{"formula": "Pu2Ir3Rh3B4", "sg": "P6/mmm", "case": "2 + 2 superlattice", "xc": "r2SCAN", "remark": "doubtful: differences from other cells or methods may come from unequal k-meshes, smearings or other settings", "net spin moment [μB/atom]": 0.9}
{"formula": "ZrMnGeC", "sg": "P-6m2", "xc": "PBEsol", "net spin moment [μB/atom]": 0.3}
{"formula": "Zn2VSe2S2", "sg": "P-4, No. 81", "case": "(2+2) SL", "xc": "r2SCAN", "net spin moment [μB/atom]": 0.1}
{"formula": "Ti2Fe2Ni2GaAl", "sg": "P-4m2", "xc": "PBEsol", "net spin moment [μB/atom]": 0.1}
{"formula": "Pt2Ni", "sg": "I4/mmm, No. 139", "xc": "HSE06", "net spin moment [μB/atom]": 0.6}
{"formula": "SrMgCoGa2", "sg": "P4/mmm, No. 123", "xc": "PBEsol", "remark": "doubtful", "net spin moment [μB/atom]": 0.0}
{"formula": "MnAg4ZnAl2", "sg": "P4/mmm, No. 123", "xc": "MS0", "net spin moment [μB/atom]": 0.5}
{"formula": "Ti4Fe2IrRh", "sg": "P4/mmm, No. 123", "case": "(1+1) SL", "xc": "LDA", "net spin moment [μB/atom]": 0.2}
{"formula": "FeCl2", "case": "two-dimensional (2D) nanosheet, parallel-stacked bilayer, Cl on top of Fe", "xc": "r2SCAN+rVV10", "net spin moment [μB/atom]": 1.3}
{"formula": "MgFePt2", "sg": "Pmmm, No. 47", "xc": "TPSS", "net spin moment [μB/atom]": 0.9}
{"formula": "Fe3Co3Ni2", "sg": "P2/m, No. 10", "case": "(1+1) SL", "xc": "PBEsol", "net spin moment [μB/atom]": 1.7}
{"formula": "Gd4BiSbO4", "sg": "P4/mmm, No. 123", "case": "(1+1) SL", "xc": "optB88-vdW+U", "net spin moment [μB/atom]": 2.8}
{"formula": "CaIrO3", "sg": "Cmcm", "xc": "LDA", "net spin moment [μB/atom]": 0.0, "expt.": "saturation moment per atom = 0.008 μB (polycrystal, 5 K, SQUID magnetometry)"}
{"formula": "NaTbSe2", "sg": "R-3m", "xc": "PBEsol", "net spin moment [μB/atom]": 1.5}
{"formula": "FePd2Cu", "sg": "P4/mmm, No. 123", "xc": "WC", "net spin moment [μB/atom]": 0.9}
{"formula": "MnFeCoGa", "sg": "Pmm2, No. 25", "case": "(2+2) SL", "xc": "r2SCAN", "net spin moment [μB/atom]": 1.8, "expt.": "MnFeCoGa (F-43m): saturation moment per atom = 0.8 μB (5 K, SQUID magnetometry)"}
{"formula": "TaCoNiAl", "sg": "P3m1, No. 156", "case": "(3+3) SL", "xc": "r2SCAN", "net spin moment [μB/atom]": 0.3}
{"formula": "ErVS4", "sg": "I41/amd", "xc": "TASK", "net spin moment [μB/atom]": 0.5}
{"formula": "NbRuCoAl", "sg": "F-43m, No. 216", "xc": "SOGGA", "net spin moment [μB/atom]": 0.2}
{"formula": "Gd2SbO2", "sg": "I4/mmm, No. 139", "xc": "PBEsol+SOC", "net spin moment [μB/atom]": 2.8}
{"formula": "Ni3Cd", "sg": "P63/mmc", "xc": "PBEsol", "net spin moment [μB/atom]": 0.3}
{"formula": "ErHCl", "case": "two-dimensional (2D) nanosheet, parallel-stacked bilayer, Cl on top of H", "xc": "r2SCAN+D3(BJ)", "net spin moment [μB/atom]": 0.9}
{"formula": "TiCu2Al", "sg": "P4/mmm, No. 123", "xc": "SCAN", "net spin moment [μB/atom]": 0.2}
{"formula": "CoIrAl2", "sg": "P4/mmm, No. 123", "case": "(2+2) SL", "xc": "PBEsol", "net spin moment [μB/atom]": 0.1}